Simulation summary

## Ta7Nb8IrC16 [P-1], (01-3) surface
DFT-r2SCAN results
surface energy: 1.6 J/m²

## (0001) α-Ga₂O₃ surface, slab: large
the study of adsorption in HSE06+D4 (starting from r2SCAN's structures) results
adsorption energy of F by HSE06+D4: 1.63 eV

## Ge4Se9 [Pca21]
r2SCAN+rVV10, without spin-orbit coupling, averaged at 300 K, over all directions results
mean hole mass: 1.66 mₑ

## orthorhombic perovskite SrHfO₃ [Pnma]
SCAN results
energy of formation: -3.6 eV per atom
measured: formation enthalpy -1784 kJ/mol (298 K, Kubaschewski's thermochemical tables)

## (001) tetragonal spinel CoMn₂O₄ surface
r2SCAN+U+rVV10 results
surface energy: 1.2 J/m²

## cubic silver scandium sulfide (AgSc₅S₈) [F-43m]
DFT-r2SCAN results
density: 3.17 g/cm³
energy above competing phases: 31 meV/atom
cohesive energy: 5.28 eV/atom

## monoclinic intermetallic MnNi₃Ga [C2/m]
DFT-r2SCAN results
net moment: 1.0 μB per atom

## orthorhombic yttrium palladium telluride (Y₇Pd₂Te₂) [Imm2]
r2SCAN+rVV10 results
density: 6.04 g/cm³
energy above competing phases: -14 meV/atom
cohesive energy: 4.97 eV/atom
states at Fermi level: 0.71 per eV per atom

## CeHf2N4 [Cmcm]
DFT-r2SCAN results
density: 10.19 g/cm³
energy above competing phases: 5 meV/atom
cohesive energy: 6.95 eV/atom
states at Fermi level: 0.01 per eV per atom

## orthorhombic tantalum niobium boride (TaNb₂B₄) [Immm]
DFT-PBEsol results
energy of formation: -0.8 eV per atom

## G-La2Si2O7 [P21/c], (100) surface
DFT-r2SCAN results
remark: perhaps lowered by a distortion
surface energy: 0.8 J/m²

## monoclinic platinum gallium germanide (Pt₃Ga₅Ge) [C2/c]
DFT-r2SCAN results
shear modulus: 21 GPa
Young's modulus: 59 GPa

## tetragonal calcium zinc selenide (CaZnSe₂) [P-4m2]
r2SCAN+rVV10 results
net moment: 0.0 μB per atom

## rhombohedral MgB₉N [R-3m], Ag(Mg) defect
the study of a defect (r2SCAN, against HSE06's band edges) results
defect's formation energy in mid-gap, under the growth that favours it: 0.92 eV
defect's formation energy in mid-gap on its cheapest site, under the growth that favours it: 0.92 eV

## HfTe3 [P21/m], (001) surface
DFT (LDA) results
surface energy: 0.1 J/m²

## triclinic hafnium oxide (Hf₈O₁₅) [P1], spin-restricted
DFT-r2SCAN results
density: 10.07 g/cm³
cohesive energy: 7.73 eV/atom